According to rSCAN, MnPd<sub>2</sub>Sb (P4/mmm, #123) (ferromagnetic order) has a D(E) averaged from about 0.4 eV below to about 0.4 eV above E<sub>F</sub> of 0.474 states/eV per atom, a spin polarisation near the Fermi level of -7.90 % and a maximum site-projected spin moment of 4.208 Bohr magnetons. Measurements on MnPd2Sb (Fm-3m) find an ordered moment of 4.4 μB (for Mn, magnetic and neutron diffraction study).
At the PBEsol level, NbW2MoS8 (P3m1) (remark: doubtful) shows a D(E) averaged from about 0.4 eV below to about 0.4 eV above E<sub>F</sub> of 0.183 states/eV per atom.
At the PBEsol level, Ti<sub>2</sub>V<sub>2</sub>AlN<sub>3</sub> (P6<sub>3</sub>mc, #186) (at a pressure of 4 GPa) shows a D(E) averaged from about 0.4 eV below to about 0.4 eV above E<sub>F</sub> of 0.552 states/eV per atom.
According to LDA, ordered Mg<sub>0.5</sub>Zn<sub>0.5</sub> (P6<sub>3</sub>/mmc, #194) (-2% (0001) biaxial strain) has a D(E) averaged from about 0.4 eV below to about 0.4 eV above E<sub>F</sub> of 0.304 states/eV per atom.
At the PBEsol level, HfNb<sub>5</sub>CN<sub>5</sub> (P3m1, #156) (at a pressure of 4 GPa) shows a D(E) averaged from about 0.4 eV below to about 0.4 eV above E<sub>F</sub> of 0.401 states/eV per atom.
According to rev-vdW-DF2, ordered Ta<sub>0.5</sub>Nb<sub>0.5</sub>P (Cm, #8) has a D(E) averaged from about 0.4 eV below to about 0.4 eV above E<sub>F</sub> of 0.234 states/eV per atom.
According to r²SCAN, Co8GeSi7 (Pm) has a D(E) averaged from about 0.4 eV below to about 0.4 eV above E<sub>F</sub> of 0.302 states/eV per atom, a spin polarisation near the Fermi level of -8.12 % and a maximum site-projected spin moment of 0.574 Bohr magnetons.
According to AM05, Ru<sub>2</sub>Al<sub>9</sub> (P2<sub>1</sub>/c, #14) has a D(E) averaged from about 0.4 eV below to about 0.4 eV above E<sub>F</sub> of 0.377 states/eV per atom.
According to PBE, ScTaSbP (P-6m2, #187) (uniaxial strain ε = +2.4% along [0001]) has a D(E) averaged from about 0.4 eV below to about 0.4 eV above E<sub>F</sub> of 0.438 states/eV per atom.
According to PBEsol, Cr<sub>3</sub>Nb<sub>2</sub>WN<sub>6</sub> (Cmmm, #65) has a D(E) averaged from about 0.4 eV below to about 0.4 eV above E<sub>F</sub> of 0.522 states/eV per atom, a spin polarisation near the Fermi level of 2.45 % and a maximum site-projected spin moment of 2.366 Bohr magnetons.
According to WC, Nb2TiVO8 (C2/m) has a D(E) averaged from about 0.4 eV below to about 0.4 eV above E<sub>F</sub> of 0.467 states/eV per atom, a spin polarisation near the Fermi level of 52.89 % and a maximum site-projected spin moment of 1.342 Bohr magnetons.
At the PBEsol level, rock salt YSb (Fm-3m, #225) shows a D(E) averaged from about 0.4 eV below to about 0.4 eV above E<sub>F</sub> of 0.163 states/eV per atom.
According to PBE, SbBr<sub>4</sub> (Cmmm, #65) (with the lattice vectors of SbI<sub>4</sub>) has a D(E) averaged from about 0.4 eV below to about 0.4 eV above E<sub>F</sub> of 0.715 states/eV per atom.
At the LDA level, MnFe<sub>5</sub>Se<sub>6</sub> (P-3m1, #164) (+1.2% (0001) biaxial strain) shows a D(E) averaged from about 0.4 eV below to about 0.4 eV above E<sub>F</sub> of 1.116 states/eV per atom, a spin polarisation near the Fermi level of -4.72 %, a maximum site-projected spin moment of 2.585 Bohr magnetons and an avg. in-plane stress (+ = tension) of 2.600 GPa.
According to r²SCAN, cubic Fe<sub>3</sub>O<sub>4</sub> has a D(E) averaged from about 0.4 eV below to about 0.4 eV above E<sub>F</sub> of 0.427 states/eV per atom, a spin polarisation near the Fermi level of -79.52 % and a maximum site-projected spin moment of 3.786 Bohr magnetons. Experiment gives Fe3O4 (Fd-3m) an ordered moment of 4 μB (powder, for Fe, 298 K, A (tetrahedral) site, room temperature uncertain).
At the PBE level, TiTa<sub>2</sub>Co<sub>9</sub> (P4/mmm, #123) shows a D(E) averaged from about 0.4 eV below to about 0.4 eV above E<sub>F</sub> of 1.081 states/eV per atom.
According to rev-vdW-DF2, Nb<sub>2</sub>Sn<sub>2</sub>S<sub>5</sub>Se<sub>3</sub> (Cm, #8) (remark: doubtful: the average over energy may be far from the value at the Fermi level itself, and can even change the other way) has a D(E) averaged from about 0.4 eV below to about 0.4 eV above E<sub>F</sub> of 0.367 states/eV per atom.
At the optB88-vdW level, InGaBSb<sub>3</sub> (Cm, #8) (+2% strain along the [010] axis, no transverse cell relaxation) shows a D(E) averaged from about 0.4 eV below to about 0.4 eV above E<sub>F</sub> of 0.109 states/eV per atom.
At the PBE level, VW (Cmmm, #65) shows a D(E) averaged from about 0.4 eV below to about 0.4 eV above E<sub>F</sub> of 0.841 states/eV per atom.
At the PBEsol level, WNbAl10 (P312) (remark: doubtful) shows a D(E) averaged from about 0.4 eV below to about 0.4 eV above E<sub>F</sub> of 0.293 states/eV per atom.
According to PBE, Cu2Sb-type Mn<sub>2</sub>Sb (-0.8% (001) biaxial strain) has a D(E) averaged from about 0.4 eV below to about 0.4 eV above E<sub>F</sub> of 0.843 states/eV per atom, a maximum site-projected spin moment of 3.257 Bohr magnetons, a total energy per atom referenced to zero strain of 0.998 meV per atom and an avg. in-plane stress (+ = tension) of -1.406 GPa. As measured, unstrained Mn2Sb (Cu2Sb type, P4/nmm) has an ordered moment of 2.13 μB (for Mn, Mn I site).
According to PBEsol, Cu<sub>2</sub>CdSnO<sub>4</sub> (P-31m, #162) has a D(E) averaged from about 0.4 eV below to about 0.4 eV above E<sub>F</sub> of 0.171 states/eV per atom and an energy relative to the ordered P-3m1 structure of -214.1 meV per atom.
At the PBEsol level, Fe<sub>2</sub>Mo (P6<sub>3</sub>/mmc, #194) (remark: doubtful) shows a D(E) averaged from about 0.4 eV below to about 0.4 eV above E<sub>F</sub> of 1.229 states/eV per atom and a maximum site-projected spin moment of 1.018 Bohr magnetons.
At the PBEsol level, Ta<sub>3</sub>C<sub>2</sub>Si (P6<sub>3</sub>/mmc, #194) shows a D(E) averaged from about 0.4 eV below to about 0.4 eV above E<sub>F</sub> of 0.439 states/eV per atom.
According to RPBE, Mo<sub>2</sub>ZrN<sub>3</sub> (P-6m2, #187) has a D(E) averaged from about 0.4 eV below to about 0.4 eV above E<sub>F</sub> of 0.547 states/eV per atom.
At the rev-vdW-DF2 level, MoTiSe<sub>3</sub>Te (P2<sub>1</sub>/m, #11) (uniaxial strain ε = -1% along [100]) shows a D(E) averaged from about 0.4 eV below to about 0.4 eV above E<sub>F</sub> of 0.338 states/eV per atom, a total energy per atom referenced to zero strain of 0.850 meV per atom and a σ (uniaxial, tension positive) of -1.226 GPa.
At the AM05 level, Ga<sub>3</sub>N<sub>2</sub>P (P6<sub>3</sub>mc, #186) (at a pressure of 3 GPa) shows a D(E) averaged from about 0.4 eV below to about 0.4 eV above E<sub>F</sub> of 0.063 states/eV per atom.
According to PBE+D3(BJ), P (Cmce, #64) has a D(E) averaged from about 0.4 eV below to about 0.4 eV above E<sub>F</sub> of 0.076 states/eV per atom.
According to PBEsol, Ti<sub>2</sub>CrN<sub>3</sub> (C2/m, #12) (+3% [010]/[001] shear strain) has a D(E) averaged from about 0.4 eV below to about 0.4 eV above E<sub>F</sub> of 0.461 states/eV per atom, a spin polarisation near the Fermi level of -7.43 %, a maximum site-projected spin moment of 1.495 Bohr magnetons, a total energy per atom referenced to zero strain of 4.637 meV per atom and a τ of 5.469 GPa.
At the optB86b-vdW level, CaCo4O8 (R-3m) (remark: doubtful) shows a D(E) averaged from about 0.4 eV below to about 0.4 eV above E<sub>F</sub> of 0.572 states/eV per atom and a spin polarisation near the Fermi level of -61.93 %.
According to PBEsol, B35 FeGe (AFM, alternating (0001) planes) has a D(E) averaged from about 0.4 eV below to about 0.4 eV above E<sub>F</sub> of 0.772 states/eV per atom, a maximum site-projected spin moment of 1.429 Bohr magnetons and an energy difference E − E(FM start) of -12.74 meV per Fe atom. In the lab, FeGe (hexagonal, P6/mmm) shows an ordered moment of 1.7 μB (for Fe, neutron diffraction).
According to PBE, Al4HfZrC5 (R3m) (+0.8% biaxial strain in the (0001) plane) has a D(E) averaged from about 0.4 eV below to about 0.4 eV above E<sub>F</sub> of 0.155 states/eV per atom, a total energy per atom referenced to zero strain of 2.208 meV per atom and an avg. in-plane stress (+ = tension) of 3.610 GPa.